Computed values

1. foordite tin niobate: HSE06 calculated band gap 2.65 eV [measured: optical gap = 2.33 eV (roughly, with about 2.45 eV in most powders from a flux, at an unstated temperature, by diffuse reflectance)]
2. α-Fe2O3 in R-3c: PBE+U calculated band gap 1.88 eV [measured: band gap = 2.0 eV (hematite (corundum type), literature experiment)]
3. hexagonal Hg3AsS4Cl in P6_3mc, hexagonal, at the r2SCAN geometry: PBEsol-1/2 calculated band gap 2.25 eV [measured: optical gap = 2.41 eV (taken as an indirect gap, at room temperature, from a Tauc plot of absorption, on a single crystal)]
4. cubic Ce3Pd3Bi4 in I-43d, cubic: r²SCAN calculated band gap 0.00 eV
5. monoclinic CsBa2SnS4Cl in P2_1/c, monoclinic: optB86b-vdW calculated band gap 2.54 eV [measured: CsBa2SnS4Cl (α, monoclinic): band gap = 2.6 eV]
6. ε-tellurium(IV) iodide: HSE06+D3 calculated band gap 2.21 eV
7. half-Heusler LiCdP in F-43m, cubic, at the r2SCAN geometry: PBE0 calculated band gap 2.00 eV [measured: band gap = 1.3 eV (half-Heusler)]
8. orthorhombic bismuth zinc oxyborate in Pba2, orthorhombic: r²SCAN0 calculated band gap 4.73 eV [measured: Bi2ZnB2O7 (phase not stated): band gap = 3.03 eV]
9. monoclinic Cs2SnP2Se6 in P2_1/c, monoclinic, r2SCAN+rVV10 optimized structure: GLLB-SC calculated band gap 3.13 eV [measured: band gap = 2.06 eV (monoclinic)]
10. half-Heusler HfNiSn in F-43m: r²SCAN calculated band gap 0.50 eV [measured: band gap = 0.49 eV (roughly, above 200 K, from the activation of conduction, on a single crystal)]
11. orthorhombic cesium vanadium trioxide in Pbcm, orthorhombic, at the r2SCAN geometry: r²SCAN0 calculated band gap 5.75 eV [measured: optical gap = 3.4 eV (approximate absorption edge)]
12. triclinic Ag6Mo10O33 in P-1, triclinic: HSEsol (remark: it relaxed far from the starting structure) calculated band gap 3.27 eV
13. alpha-indium monochloride, r2SCAN+rVV10 optimized structure: HSE06 with spin-orbit coupling calculated band gap 2.58 eV
14. orthorhombic lanthanum indium oxide in Pnma, orthorhombic, at the r2SCAN geometry: QSGW calculated band gap 5.85 eV
15. orthorhombic holmium orthocobaltite, DFT+U geometry obtained with the r2SCAN functional: B3LYP (remark: 4f levels left out) calculated band gap 3.36 eV
16. beta-ruthenium tetraphosphide in P-1, triclinic, at the r2SCAN geometry: DD-RSH-CAM with spin-orbit coupling calculated band gap 1.77 eV [measured: band gap = 0.64 eV (h, triclinic, powder, 400 to 550 K, thermal gap, twice the resistivity activation energy, resistivity vs temperature)]
17. orthorhombic barium diiodide: PBE calculated band gap 3.52 eV
18. monoclinic BiVO2(SeO3)2 in P2_1/c, monoclinic: r²SCAN+rVV10, corrected for spin-orbit coupling calculated band gap 2.38 eV
19. natrotantite (Na2Ta4O11), at the r2SCAN geometry: G0W0 from r²SCAN calculated band gap 5.39 eV [measured: band gap = 4.3 eV (powder)]
20. Cs2HgSn3Se8 in P212121: PBEsol calculated band gap 0.93 eV [measured: band gap = 1.96 eV (orthorhombic)]
21. monoclinic InSb2Se4Br in C2/m, monoclinic, r2SCAN+rVV10 optimized structure: r²SCAN0 calculated band gap 2.34 eV [measured: band gap = 1.35 eV (UV-vis diffuse reflectance)]
22. antifluorite Mg2Ge in Fm-3m, on the r2SCAN structure: r²SCANh calculated band gap 0.77 eV [measured: band gap = 0.54 eV (polycrystal)]
23. CsTa3O6(SeO3)2 in P-3m1, on the r2SCAN structure: GLLB-SC calculated band gap 5.10 eV
24. orthorhombic Sr2Co2O5 in Ima2, orthorhombic: B3LYP calculated band gap 2.76 eV